{"compound": "CsKAgSb (cesium potassium silver antimonide)", "space_group": "P21/m, #11", "method": "r2SCAN", "lattice parameter along the a axis [Å]": 6.467, "b-axis length [Å]": 6.423, "length of lattice vector c [Å]": 7.651, "density ρ [g/cm3]": 4.384, "mean nearest-neighbour distance [Å]": 3.201, "angle β between the conventional lattice vectors a and c [degrees]": 106.8}
{"compound": "Mg6Rh2Pd", "space_group": "P-3m1", "method": "r2SCAN", "lattice parameter along the a axis [Å]": 4.530, "length of lattice vector c [Å]": 8.464, "density ρ [g/cm3]": 5.056, "mean nearest-neighbour distance [Å]": 2.658}
{"compound": "chalcopyrite ZnSnP2", "space_group": "I-42d", "method": "r2SCAN", "lattice parameter along the a axis [Å]": 5.650, "length of lattice vector c [Å]": 11.33, "density ρ [g/cm3]": 4.519, "mean nearest-neighbour distance [Å]": 2.415, "min. Zn–1NN distance [Å]": 2.380, "largest Zn–ligand distance in the first coordination shell [Å]": 2.380, "measured": "a = 5.652, c = 11.305 Å (chalcopyrite, 298 K), density = 4.53 g/cm³ (chalcopyrite, from lattice constants)"}
{"compound": "Li2ClI", "space_group": "I-42d", "system": "-3% biaxial strain in the (001) plane", "method": "r2SCAN", "lattice parameter along the a axis [Å]": 5.763, "length of lattice vector c [Å]": 12.30, "density ρ [g/cm3]": 2.865, "mean nearest-neighbour distance [Å]": 2.476, "min. Li–1NN distance [Å]": 2.386, "largest Li–ligand distance in the first coordination shell [Å]": 2.386}
{"compound": "Bi2EuIO4", "space_group": "P4/mmm, #123", "method": "PBEsol", "lattice parameter along the a axis [Å]": 3.924, "length of lattice vector c [Å]": 9.533, "density ρ [g/cm3]": 8.609, "mean nearest-neighbour distance [Å]": 2.431, "measured": "a = 3.932, c = 9.582 Å (diffraction)"}
{"compound": "ordered BaS0.2Se0.8", "space_group": "Immm, #71", "method": "r2SCAN", "lattice parameter along the a axis [Å]": 4.666, "b-axis length [Å]": 6.607, "length of lattice vector c [Å]": 23.35, "density ρ [g/cm3]": 4.774, "mean nearest-neighbour distance [Å]": 3.282}
{"compound": "Ti2NiH2", "space_group": "I4/mmm", "method": "r2SCAN", "lattice parameter along the a axis [Å]": 2.956, "length of lattice vector c [Å]": 10.99, "density ρ [g/cm3]": 5.409, "mean nearest-neighbour distance [Å]": 2.048}
{"compound": "V2CrFe intermetallic", "space_group": "Fm-3m, #225", "method": "r2SCAN", "lattice parameter along the a axis [Å]": 5.730, "density ρ [g/cm3]": 7.406, "mean nearest-neighbour distance [Å]": 2.481}
{"compound": "rock-salt titanium mononitride", "system": "-1% biaxial strain in the (111) plane", "method": "r2SCAN", "lattice parameter along the a axis [Å]": 4.214, "density ρ [g/cm3]": 5.494, "mean nearest-neighbour distance [Å]": 2.107, "min. N–1NN distance [Å]": 2.107, "largest N–ligand distance in the first coordination shell [Å]": 2.107, "strain perpendicular to the (111) plane [%]": 0.663, "measured": "unstrained TiN (cubic, Fm-3m): a = 4.239 Å, density = 5.44 g/cm³ (theoretical (X-ray) density)"}
{"compound": "In3Pd3Pt3Sc2Zr", "space_group": "Imm2, #44", "system": "+1% biaxial strain in the (100) plane", "method": "r2SCAN", "lattice parameter along the a axis [Å]": 4.592, "b-axis length [Å]": 14.05, "length of lattice vector c [Å]": 6.618, "density ρ [g/cm3]": 11.12, "mean nearest-neighbour distance [Å]": 2.823, "min. Pt–1NN distance [Å]": 2.806}
{"compound": "Sn2O3 (ditin trioxide)", "space_group": "P21/c, #14", "system": "-1.5% biaxial strain in the (001) plane", "method": "r2SCAN", "lattice parameter along the a axis [Å]": 7.290, "b-axis length [Å]": 5.322, "length of lattice vector c [Å]": 7.749, "density ρ [g/cm3]": 6.889, "mean nearest-neighbour distance [Å]": 2.066, "min. Sn–1NN distance [Å]": 2.031}
{"compound": "InSbGeTe4", "space_group": "R3m", "system": "+2% biaxial strain in the (0001) plane", "method": "r2SCAN+rVV10", "lattice parameter along the a axis [Å]": 4.338, "length of lattice vector c [Å]": 39.76, "density ρ [g/cm3]": 6.301, "mean nearest-neighbour distance [Å]": 2.965, "min. Sb–1NN distance [Å]": 3.001, "largest Sb–ligand distance in the first coordination shell [Å]": 3.216, "measured": "unstrained InSbGeTe4 (trigonal): density = 6.4722 g/cm³ (X-ray density from lattice parameters)"}
{"compound": "PtAl intermetallic", "space_group": "P4/nmm, #129", "method": "r2SCAN", "lattice parameter along the a axis [Å]": 4.022, "length of lattice vector c [Å]": 3.654, "density ρ [g/cm3]": 12.47, "mean nearest-neighbour distance [Å]": 2.528, "measured": "PtAl (P213): density = 12.8 g/cm³ (X-ray)"}
{"compound": "Y6Al2O", "space_group": "Fm-3m", "method": "r2SCAN", "lattice parameter along the a axis [Å]": 9.565, "density ρ [g/cm3]": 4.580, "mean nearest-neighbour distance [Å]": 2.589}
{"compound": "ilmenite-type zinc metatitanate", "space_group": "R-3, #148", "system": "-1.2% biaxial strain in the (0001) plane", "method": "r2SCAN", "lattice parameter along the a axis [Å]": 5.010, "length of lattice vector c [Å]": 14.02, "density ρ [g/cm3]": 5.272, "mean nearest-neighbour distance [Å]": 1.891, "min. Zn–1NN distance [Å]": 2.009, "largest Zn–ligand distance in the first coordination shell [Å]": 2.210, "measured": "unstrained ZnTiO3 (R-3): density = 5.12 g/cm³ (298 K); unstrained ZnTiO3 (ilmenite, R-3): a = 5.079, c = 13.927 Å"}
{"compound": "Ti6Ga2C", "space_group": "P4/mmm", "system": "+1% uniaxial strain along [001]", "method": "r2SCAN", "lattice parameter along the a axis [Å]": 4.116, "length of lattice vector c [Å]": 8.059, "density ρ [g/cm3]": 5.335, "mean nearest-neighbour distance [Å]": 2.419, "min. C–1NN distance [Å]": 2.058, "largest C–ligand distance in the first coordination shell [Å]": 2.123}
{"compound": "Al2AsInP2", "space_group": "I-4m2, #119", "system": "-1.5% biaxial strain in the (110) plane", "method": "r2SCAN", "lattice parameter along the a axis [Å]": 4.012, "length of lattice vector c [Å]": 16.81, "density ρ [g/cm3]": 3.752, "mean nearest-neighbour distance [Å]": 2.413, "min. As–1NN distance [Å]": 2.443, "largest As–ligand distance in the first coordination shell [Å]": 2.443}
{"compound": "ordered Mg0.75Zn0.25Se", "space_group": "R-3m, #166", "method": "PBEsol", "lattice parameter along the a axis [Å]": 3.823, "length of lattice vector c [Å]": 37.45, "density ρ [g/cm3]": 4.772, "mean nearest-neighbour distance [Å]": 2.692}
{"compound": "NaBiF6", "space_group": "P312", "method": "PBEsol", "remark": "doubtful", "lattice parameter along the a axis [Å]": 5.368}
{"compound": "Zn5S4Te", "space_group": "R3m", "system": "at 4.5 GPa", "method": "HSE06", "lattice parameter along the a axis [Å]": 3.858, "length of lattice vector c [Å]": 47.46, "density ρ [g/cm3]": 4.745, "mean nearest-neighbour distance [Å]": 2.330, "min. S–1NN distance [Å]": 2.281, "largest S–ligand distance in the first coordination shell [Å]": 2.339}
{"compound": "Cs2VF4", "space_group": "I4/mmm", "method": "r2SCAN", "lattice parameter along the a axis [Å]": 4.254, "length of lattice vector c [Å]": 14.76, "density ρ [g/cm3]": 4.884, "mean nearest-neighbour distance [Å]": 2.358}
{"compound": "NbS4Te2W2", "space_group": "Cm, #8", "system": "at 3 GPa", "method": "r2SCAN+D3(BJ)", "lattice parameter along the a axis [Å]": 15.68, "b-axis length [Å]": 3.324, "length of lattice vector c [Å]": 7.257, "density ρ [g/cm3]": 7.925, "mean nearest-neighbour distance [Å]": 2.473, "min. Te–1NN distance [Å]": 2.686}
{"compound": "AsLaMn2Sb", "space_group": "Cmcm, #63", "method": "PBEsol", "lattice parameter along the a axis [Å]": 5.622, "b-axis length [Å]": 12.39, "length of lattice vector c [Å]": 5.552, "density ρ [g/cm3]": 7.652, "mean nearest-neighbour distance [Å]": 2.586}
{"compound": "ordered Mg0.5Hg0.25Zn0.25Te", "space_group": "P-4m2, #115", "method": "r2SCAN", "lattice parameter along the a axis [Å]": 4.526, "length of lattice vector c [Å]": 12.84, "density ρ [g/cm3]": 5.210, "mean nearest-neighbour distance [Å]": 2.755}